DFT results

| compound | symmetry | system | method | remark | result | observed |
|---|---|---|---|---|---|---|
| NbWMoCo5 | Amm2 | neutral Nb vacancy, 32-atom cell | r2SCAN meta-GGA | - | average DOS within approximately ±0.4 eV of the Fermi level 0.910 states/eV per atom; degree of spin polarisation around EF -23.55 %; total magnetic moment per cell 20.54 Bohr magnetons; maximum local spin moment 1.623 Bohr magnetons | - |
| NaO4I | C2/c | - | DFT (PBEsol) | doubtful: it relaxed to a cell whose proportions differ from the given one's by over 8% | atomic volume 14 Å³ per atom | NaO4I (I41/a): volume 14.18 Å³/atom (diffraction) |
| CaRhNiSi2 | I-4m2 | neutral Rh-on-Si antisite, 25-atom cell | DFT (PBEsol) | - | average DOS within approximately ±0.4 eV of the Fermi level 0.526 states/eV per atom | - |
| MgLaNiAl | - | film, in (110) orientation,, film thickness ~8 Å, plane indexed on the ordered lattice, In replacing the outermost Al atoms | DFT (PBEsol) | - | work function 4.0 eV | - |
| SrZn2Ge2 | P4/nmm | (100) surface, 6.5 Å film | DFT-LDA | doubtful | average DOS within approximately ±0.2 eV of the Fermi level 0.454 states/eV per atom | - |
| CrAu8 | I4/mmm | Pd at the Au position (next to 10 Au and 2 Cr), 1 of 24 replaced | DFT (PBEsol) | doubtful | total magnetic moment per cell 13.28 Bohr magnetons | - |
| BaAl2Si2 | I4/mmm | neutral Si vacancy, 25-atom cell, from the pure elements | DFT (PBEsol) | - | formation enthalpy 1.1 eV | - |
| Cs3Rb2I5 (100) | C2/m | t_film = 15.3 Å | DFT (PBEsol) | - | E_vac − E_VBM 4.8 eV | - |